{"formula": "Pd4Ca2SiGeAs2", "sg": "Amm2, no. 38", "xc": "BEEF-vdW", "volume [Å³/atom]": 19.3}
{"formula": "Pb5Sn3Rh4", "sg": "P-43m, no. 215", "xc": "MACE-MPA-0 (machine-learned potential)", "bulk modulus [GPa]": 65}
{"formula": "chalcopyrite copper thiogallate", "xc": "DFT (LDA)", "theoretical band gap [eV]": 0.78, "expt.": "band gap = 2.4 eV"}
{"formula": "Al3N2P", "sg": "P3m1, no. 156", "xc": "DFT-PBEsol", "remark": "without LO-TO splitting", "top optical phonon [cm-1]": 746}
{"formula": "CuNb2", "sg": "P4/nmm, no. 129", "xc": "PET-OMAD-S (machine-learned potential)", "volume [Å³/atom]": 15.7}
{"formula": "In4P3As", "sg": "Amm2, no. 38", "xc": "optB86b-vdW", "energy of formation [eV/atom]": -0.19}
{"formula": "Mg2PtPd", "sg": "P4/mmm", "xc": "optB88-vdW", "volume [Å³/atom]": 16.0}
{"formula": "In3Al2As2Bi3", "sg": "Imm2, no. 44", "xc": "DFT (LDA)", "volume [Å³/atom]": 30.5}
{"formula": "SnGe2SiS8", "sg": "P-4, no. 81", "xc": "PBEsol+D3(BJ)", "theoretical band gap [eV]": 2.29}
{"formula": "HgMnCl2", "sg": "C2/m, no. 12", "case": "+0.8% equibiaxial strain in (010)", "xc": "DFT-PBEsol", "remark": "doubtful", "lattice constant c [Å]": 9.604}
{"formula": "CdZn3Be2Se2Te4", "sg": "C2, no. 5", "xc": "DFT-PBEsol", "remark": "without LO-TO splitting", "top optical phonon [cm-1]": 467}
{"formula": "Al2Cd2Se5", "sg": "P-3m1, no. 164", "case": "lattice fixed to that of Mg2Al2Se5", "xc": "SevenNet-l3i5+D3(BJ) (machine-learned potential)", "remark": "without LO-TO splitting", "top optical phonon [cm-1]": 475}
{"formula": "Al2In2P3As", "sg": "R3m, no. 160", "case": "(0001) plane strained biaxially by +3%, remaining dimensions unchanged", "xc": "GFN1-xTB (tight binding)", "lowest optical phonon at the zone centre (negative if imaginary) [cm⁻¹]": 30.31}
{"formula": "rhombohedral yttrium oxide fluoride", "xc": "DFT-r2SCAN", "volume [Å³/atom]": 13.1, "expt.": "volume = 13.10 Å³/atom (diffraction)"}
{"formula": "Ga2Al3P4As", "sg": "Imm2", "xc": "DFT (LDA)", "remark": "without LO-TO splitting", "top optical phonon [cm-1]": 466}
{"formula": "Ga2AuLa", "sg": "R-3m, no. 166", "xc": "DFT-PBEsol", "elastic constant C13 [GPa]": 54.79, "elastic constant C33 [GPa]": 94.10, "elastic constant C44 [GPa]": 49.90, "Poisson's ratio (Hill average)": 0.299, "longitudinal speed of sound in a polycrystal [km/s]": 3.830, "transverse speed of sound in a polycrystal [km/s]": 2.052}
{"formula": "ZnLaSi3", "sg": "I-4m2, no. 119", "xc": "DFT-r2SCAN", "energy of formation [eV/atom]": -0.26}
{"formula": "InCu2LaO4", "sg": "P-3m1, no. 164", "xc": "r2SCAN+rVV10", "energy of formation [eV/atom]": -1.83}
{"formula": "Sn3Ba4GeO12", "sg": "P1, no. 1", "xc": "DFT-PBEsol", "volume [Å³/atom]": 18.0}
{"formula": "B2PAs", "sg": "P-4m2, no. 115", "case": "external pressure of 8 GPa", "xc": "DFT-r2SCAN", "lattice constant a [Å]": 3.242, "lattice constant c [Å]": 4.589, "density [g/cm³]": 4.390, "mean distance to the nearest neighbour [Å]": 1.970, "shortest distance from B to its first shell of neighbours [Å]": 1.953, "longest distance from B to its first shell of neighbours [Å]": 2.020}
{"formula": "nickel arsenide sulfide", "sg": "Pmn21, no. 31", "xc": "DFT-HSE06", "density of states within about 0.2 eV of the Fermi level [states/eV per atom]": 0.477}
{"formula": "Al3V2", "sg": "C2/m, no. 12", "xc": "DFT-PBEsol", "theoretical band gap [eV]": 0.00}
{"formula": "Mg3Zn2Se2Te3", "sg": "Imm2", "xc": "mBJ", "hole mass (harmonic mean over directions) [m_e]": 0.551}
{"formula": "Al3InSc2N6", "sg": "P3m1, no. 156", "xc": "DFT-PBEsol", "elastic constant C13 [GPa]": 94.52, "elastic constant C33 [GPa]": 495.1, "elastic constant C44 [GPa]": 130.7, "Poisson's ratio (Hill average)": 0.234, "longitudinal speed of sound in a polycrystal [km/s]": 9.056, "transverse speed of sound in a polycrystal [km/s]": 5.337}